Simulation summary

CrTi2VC4 (chromium titanium vanadium carbide) (C2/m, monoclinic), (100)-plane biaxial strain: -0.8% by r2SCAN -> density of states within about 0.2 eV of the Fermi level 0.440 states/eV per atom, energy relative to the unstrained cell 2.369 meV/atom, mean in-plane stress, positive in tension -5.186 GPa
α-Pt2Si by RPBE -> density of states within about 0.2 eV of the Fermi level 0.253 states/eV per atom, mean Fermi velocity 10.60 10⁵ m/s
AgNiO2 (R-3m), at 5 GPa by PBE -> density of states within about 0.2 eV of the Fermi level 0.566 states/eV per atom, mean Fermi velocity 2.687 10⁵ m/s, spin polarisation near the Fermi level 53.11 %, largest spin moment on one atom 0.511 μB [measured: AgNiO2 (2H delafossite, charge-ordered tripled cell, P6322) at ambient pressure: ordered moment 1.552 μB (for Ni, 4 K, neutron powder diffraction)]
Nb2CSb MAX phase (P6_3/mmc, hexagonal) by r2SCAN -> density of states within about 0.2 eV of the Fermi level 0.511 states/eV per atom
LiSi2C4 (Amm2, orthorhombic) by PBEsol -> density of states within about 0.2 eV of the Fermi level 0.183 states/eV per atom
Zr3TiN4 (zirconium titanium nitride) (R-3m, rhombohedral) by optB88-vdW -> density of states within about 0.2 eV of the Fermi level 0.335 states/eV per atom
δ′-NbN (P63/mmc), +1.6% biaxial strain in the (0001) plane by TPSS -> density of states within about 0.2 eV of the Fermi level 0.207 states/eV per atom, mean Fermi velocity 4.822 10⁵ m/s
Ta2Nb3N5 (tantalum niobium nitride) (P-6m2, hexagonal) by LDA -> density of states within about 0.2 eV of the Fermi level 0.083 states/eV per atom
B4N3As (P3m1, trigonal) by PBEsol -> density of states within about 0.2 eV of the Fermi level 0.195 states/eV per atom
Al2PBi (R3m), +1.5% biaxial strain in the (11-20) plane, other dimensions held by AM05 -> density of states within about 0.2 eV of the Fermi level 0.057 states/eV per atom
L12 Pt3Zn by PBE -> density of states within about 0.2 eV of the Fermi level 0.847 states/eV per atom, mean Fermi velocity 4.500 10⁵ m/s, shear modulus (Hill average) 72.65 GPa, Young's modulus (Hill average) 195.8 GPa, elastic constant C11 276.5 GPa, elastic constant C12 183.6 GPa
Ir2ZnSi2 (iridium zinc silicide) (P-3m1, trigonal), (0001)-plane biaxial strain: +1.5% by PBE -> density of states within about 0.2 eV of the Fermi level 0.319 states/eV per atom, energy relative to the unstrained cell 0.323 meV/atom, mean in-plane stress, positive in tension 0.099 GPa
B27 FeB, (001)-plane biaxial strain: +1% by PBEsol -> density of states within about 0.2 eV of the Fermi level 0.813 states/eV per atom, spin polarisation near the Fermi level -71.82 %, largest spin moment on one atom 1.241 μB [measured: unstrained FeB (Pnma): ordered moment 1.1 μB (for Fe, 4 K, magnetisation)]
Sc4RuZnGa2 intermetallic (R-3m, rhombohedral), -0.75% uniaxial deformation along [0001] by PBE -> density of states within about 0.2 eV of the Fermi level 0.476 states/eV per atom
Au by LAK -> density of states within about 0.2 eV of the Fermi level 0.280 states/eV per atom, mean Fermi velocity 14.23 10⁵ m/s, shear modulus (Hill average) 11.59 GPa, Young's modulus (Hill average) 33.48 GPa, elastic constant C11 110.2 GPa, elastic constant C12 95.62 GPa [measured: shear modulus 27 GPa, Young's modulus 79 GPa, C11 186 GPa (fcc), C12 162.98 GPa (single crystal, 296.5 K)]
Ni by PBEsol -> density of states within about 0.2 eV of the Fermi level 1.631 states/eV per atom, mean Fermi velocity 2.927 10⁵ m/s, spin polarisation near the Fermi level -79.40 %, largest spin moment on one atom 0.674 μB [measured: ordered moment 0.6 μB (for Ni, reduced to saturation at 0 K)]
CdCu4O5 (I-4m2) by rSCAN -> density of states within about 0.2 eV of the Fermi level 0.989 states/eV per atom
AuAlBr4 (gold aluminum bromide) (R-3m, rhombohedral) by LDA -> density of states within about 0.2 eV of the Fermi level 0.692 states/eV per atom
NbZrTi2Si4 (niobium zirconium titanium silicide) (Pmmm, orthorhombic), uniaxial strain ∥ [001]: +2.4%, transverse dimensions constant by PBEsol -> density of states within about 0.2 eV of the Fermi level 0.541 states/eV per atom, energy relative to the unstrained cell 6.356 meV/atom, uniaxial stress, positive in tension 5.767 GPa
tetragonal BaFe2As2 (I4/mmm) by PBEsol -> density of states within about 0.2 eV of the Fermi level 0.628 states/eV per atom
CuPtAsI (P3m1) by PBEsol -> density of states within about 0.2 eV of the Fermi level 0.522 states/eV per atom, mean Fermi velocity 4.459 10⁵ m/s
PbSi5 (lead silicide) (P3m1, trigonal) by LDA -> density of states within about 0.2 eV of the Fermi level 0.182 states/eV per atom
Re2S3Se, sheet by PBEsol -> density of states within about 0.2 eV of the Fermi level 0.248 states/eV per atom
AgCuS (P4/nmm), at 8 GPa by PBE (remark: doubtful) -> density of states within about 0.2 eV of the Fermi level 0.070 states/eV per atom
NbWSi4 (niobium tungsten silicide) (F222, orthorhombic) by LDA -> density of states within about 0.2 eV of the Fermi level 0.441 states/eV per atom
W2NbCN2 (Pm, monoclinic) by rVV10 -> density of states within about 0.2 eV of the Fermi level 0.363 states/eV per atom
Zr2Nb3C2N3 (I4mm, tetragonal), (100)-plane biaxial strain: +1.5% by RPBE -> density of states within about 0.2 eV of the Fermi level 0.374 states/eV per atom
LiPd2FeO4 (C2/m) by LDA -> density of states within about 0.2 eV of the Fermi level 0.503 states/eV per atom, spin polarisation near the Fermi level -22.53 %, largest spin moment on one atom 1.783 μB
WMoN2 (Pmc21), -1.6% biaxial strain in the (010) plane by PBEsol -> density of states within about 0.2 eV of the Fermi level 0.412 states/eV per atom, mean in-plane stress, positive in tension -12.23 GPa
Hf2AgIn intermetallic (P4mm, tetragonal) by PBEsol -> density of states within about 0.2 eV of the Fermi level 0.630 states/eV per atom, mean Fermi velocity 3.761 10⁵ m/s
Li3Ag intermetallic (Fm-3m, cubic) by PBE+D3 -> density of states within about 0.2 eV of the Fermi level 0.355 states/eV per atom, mean Fermi velocity 7.815 10⁵ m/s
V2Se2Te (R3m, rhombohedral) by LAK -> density of states within about 0.2 eV of the Fermi level 0.853 states/eV per atom, spin polarisation near the Fermi level 92.70 %, largest spin moment on one atom 2.187 μB